Computed values

compound	space group	case	method	remark	result	measured
orthorhombic LuFeO3	Pnma	-	optPBE-vdW	-	DOS within ~0.4 eV of E_F 0.661 states/eV per atom; spin polarisation of the electronic states near the Fermi level -48.48 %; maximum spin magnetic moment on a single atom 2.945 μ_B	LuFeO3 (P63cm): ordered moment = 2.84 μB (for Fe, at 6 K, by neutron diffraction, on a bulk sol-gel sample)
Pd-Ag-Zn compound Pd3AgZn	C2/m	neutral Ag vacancy defect (Vac_Ag), 30-atom supercell, referenced to the pure elements	GGA-PBEsol	-	E_f 1.61 eV	-
Rh-Ni-Cu-Zn compound RhNiCuZn	F-43m	(110) surface, 4.1 Å thin film	vdW-DF-cx	doubtful: it includes the strain energy of another functional's geometry	specific surface energy 2.22 J m⁻²	-
MAX-phase Ti2GaC	-	Cu-for-Ga substitution (Cu_Ga), 25% Cu substitution	WC	-	DOS within ~0.4 eV of E_F 0.518 states/eV per atom	-
MgCdZnTe3 (magnesium cadmium zinc telluride)	Imm2	(100) surface, 8.9 Å thin film	r²SCAN	-	specific surface energy 0.31 J m⁻²	-
InGa3Al3N7 (indium gallium aluminum nitride)	R3m	neutral Ga vacancy defect (Vac_Ga) (site 2 of 3), 42-atom supercell, referenced to the pure elements	optB86b-vdW	doubtful: it includes the strain energy of another functional's geometry	E_f 7.29 eV	-
Ti2C	I41/amd	Ru substituting for Ti, 1 in 16	HISS	-	DOS within ~0.4 eV of E_F 0.459 states/eV per atom	-
Mg2FeO4 (magnesium iron oxide)	I41/amd	neutral O vacancy defect (Vac_O), 28-atom supercell, referenced to the pure elements	HSE	doubtful: it includes the strain energy of another functional's geometry	E_f -0.69 eV	-
ordered LaSe0.5S0.5Te2	Amm2	-	optB88-vdW	-	DOS within ~0.2 eV of E_F 0.164 states/eV per atom	-
PbBiO2F	P21/m	Sn-for-Pb substitution (Sn_Pb), 1/6 substitution	HSE	doubtful: it includes the strain energy of another functional's geometry	substitutional energy -0.17 eV	-
Ti3GeC	Cmcm	(110) surface, 9.1 Å thin film	HSEsol	-	DOS within ~0.2 eV of E_F 0.532 states/eV per atom	-
Pt2Cu	Cmcm	-	r2SCAN+SOC	-	atomic volume 14.1 Å^3/atom	-
α-molybdenum diboride	P6/mmm	Ta-for-Mo substitution (Ta_Mo), 1/8 substitution	GGA-PBEsol	-	DOS within ~0.4 eV of E_F 0.470 states/eV per atom	-
tetragonal iron hemiboride	I4/mcm	C-for-B substitution (C_B), 1/8 substitution	r2SCAN+rVV10	-	substitutional energy 1.78 eV	-
MgCN2	I-42d	(110) surface, 9.5 Å film	CHGNet 0.3.0 (machine-learned potential)	doubtful: the cells may differ in a second way, such as a distortion that only some of them made, so their differences needn't come from the stated change	specific surface energy 0.29 J m⁻²	-
MgCdHg2S4	I-42m	-	GAM	-	theoretical max. energy gap near E_F 1.162 eV; theoretical E_gap (HOMO-LUMO) 1.162 eV	-
Y-Ni-In compound YNi2In	R-3m	(11-20) surface, 6.6 Å thin film	r²SCAN	-	work function φ 3.91 eV	-
Ru-Pd-Ga compound RuPdGa2	P4/mmm	(110) surface, 4.3 Å thin film	mBEEF	doubtful: it includes the strain energy of another functional's geometry	specific surface energy 1.53 J m⁻²	-
LaIrSiN	P4/nmm	C substituting for N, 1 in 8	MACE-MPA-0 (machine-learned potential)	-	substitutional energy 2.39 eV	-
Zr3PtCu2Al3	P-62m	-	EAM (force field)	doubtful: it relaxed to a cell whose proportions differ from the given one's by over 8%	lowest optical-branch frequency at the BZ center (negative for an imaginary mode) 62.52 cm⁻¹	-
RbKHgTe (rubidium potassium mercury telluride)	F-43m	Ba-for-K substitution (Ba_K), 1/8 substitution	r²SCAN	doubtful: the moment doesn't fit the electron count, so bands are partly filled on this k-mesh	M_tot per cell 0.676 μ_B; maximum spin magnetic moment on a single atom 0.030 μ_B	-
Y8FeGa2	C2/m	(110) surface, 14.3 Å film	r²SCAN	-	DOS within ~0.2 eV of E_F 1.010 states/eV per atom	-
CaRhSb2	P4/nmm	(100) surface, 10.8 Å film	r²SCAN	-	work function φ 4.13 eV	-
V-W compound V9W	P21/m	-	MACE-MPA-0 (machine-learned potential)	-	heat of formation -0.02 eV/atom	-
ordered InP0.125As0.375Sb0.5	Pm	neutral As-on-In antisite defect (As_In) (site 8 of 8), 32-atom supercell, referenced to the pure elements	r²SCAN	-	E_f 1.82 eV	-
MoVS3Te	P-6m2	neutral S-on-Te antisite defect (S_Te), 36-atom supercell	HSE06+D3(BJ)	-	DOS within ~0.4 eV of E_F 0.133 states/eV per atom; spin polarisation of the electronic states near the Fermi level 31.63 %; M_tot per cell 6.462 μ_B; maximum spin magnetic moment on a single atom 1.204 μ_B	-
La6As3TeSe2	P-1	neutral As vacancy (site 2 of 2), 36-atom cell, from the pure elements	GGA-PBEsol	-	E_f 3.96 eV	-
zirconium disulphide	Fd-3m	(001) surface, 7.7 Å thin film	GGA-PBEsol	-	CBM depth below vacuum 5.23 eV	-
Mo-Rh-Zn compound MoRh2Zn	P4/mmm	neutral Mo-on-Zn antisite defect (Mo_Zn), 32-atom supercell	GGA-PBEsol	-	average displacement of first-nearest-neighbor atoms away from the defect site -0.009 Å; maximum change in position of a host atom 0.041 Å	-
Ti3NbAl2N2 (titanium niobium aluminum nitride)	P3m1	Mn-for-Ti substitution (Mn_Ti) (site 1 of 3), 1/12 substitution	GGA-PBEsol	doubtful	M_tot per cell 2.014 μ_B	-
Nb2WS4Se2	Cm	freestanding sheet, layer count 2	HSE06+D3(BJ)	-	DOS within ~0.2 eV of E_F 0.492 states/eV per atom	-
lithium zirconium oxide	Cmmm	-	LDA	-	atomic volume 10.4 Å^3/atom	-